First-principles data

- Ti5Pb3 in P63/mcm, +2.4% uniaxial strain along [0001]: rSCAN computed band gap Eg 0.00 eV
- Y2FeCo3 in R-3m: DFT-PBEsol computed band gap Eg 0.00 eV
- TiGe₂O₆ in P-31m, lattice fixed to that of ZrGe₂O₆: DFT-HSE06 computed band gap Eg 3.43 eV
- stishovite (silica): DFT-PBEsol computed band gap Eg 5.32 eV; vs experiment: optical gap = 8.75 eV (single crystal, 290 K, optical absorption threshold)